PET-OMat-S+D3(BJ) (machine-learned potential) run on H4MgZnO4 (C2/m, #12) (remark: without LO-TO splitting) finished: maximum zone-center phonon frequency (no LO-TO splitting) = 3744 cm⁻¹
RPBE run on Pt3W (I4/mmm, #139) (remark: without LO-TO splitting) finished: maximum zone-center phonon frequency (no LO-TO splitting) = 170 cm⁻¹
MACE-MPA-0 (machine-learned potential) run on Pt4Ni4Ge3V5 (Pm, #6) (remark: without LO-TO splitting) finished: maximum zone-center phonon frequency (no LO-TO splitting) = 255 cm⁻¹
PET-OMat-S (machine-learned potential) run on full-Heusler AlRu2Ta (remark: without LO-TO splitting) finished: maximum zone-center phonon frequency (no LO-TO splitting) = 294 cm⁻¹
MACE-MPA-0 (machine-learned potential) run on GaIn2Sb3 (Cm, #8) (remark: without LO-TO splitting) finished: maximum zone-center phonon frequency (no LO-TO splitting) = 194 cm⁻¹
DFT-PBEsol run on 2H-CuAlO2 (P63/mmc), -4.5% uniaxial strain along [0001], other dimensions held (remark: without LO-TO splitting) finished: maximum zone-center phonon frequency (no LO-TO splitting) = 907 cm⁻¹ [experiment: unstrained CuAlO2 (rhombohedral delafossite, R-3m): highest zone-centre phonon 767.2 cm⁻¹ (Raman spectroscopy)]
PET-MAD-S 1.6 (machine-learned potential) run on HfZrN2 (P4/mmm), -0.8% biaxial strain in the (001) plane (remark: without LO-TO splitting) finished: maximum zone-center phonon frequency (no LO-TO splitting) = 514 cm⁻¹
MACE-MPA-0 (machine-learned potential) run on IrCo2CuAl2 (P-4m2) (remark: not the ground state; without LO-TO splitting) finished: maximum zone-center phonon frequency (no LO-TO splitting) = 376 cm⁻¹